DFT results

crystal & symmetry & case & experiment & theory & theoretical band gap [eV] \\
\hline
YRu2P2 & I4/mmm & +2% strain applied along the [001] axis & - & LDA (VWN) & 0.00 \\
Si2GeO6 & C2 & - & - & PBE0@PBE & 7.27 \\
Pb2Ge2Se3Te3 & Cm & +3% biaxial strain in the (001) plane & - & rVV10 & 0.00 \\
Ge2SSe & P21/m & -1.6% uniaxial strain along [100] & unstrained Ge2SSe (alloy, Pnma): band gap 1.28 eV (optical absorption) & PBEsol & 0.77 \\
Li2TaNbO6 & R3 & -3% strain applied along the [0001] axis & - & HSE06@PBE & 5.52 \\
In2TeSe & P-6m2 & - & - & HSE06 & 0.70 \\
CdHgPCl & Pmm2 & +2.4% (010) biaxial strain, out-of-plane dimension fixed & - & PBE & 0.98 \\
NaCl-type lithium iodide & - & - & band gap 6.1 eV (rock salt, mostly low-temperature values) & HSE06@PBE & 5.24 \\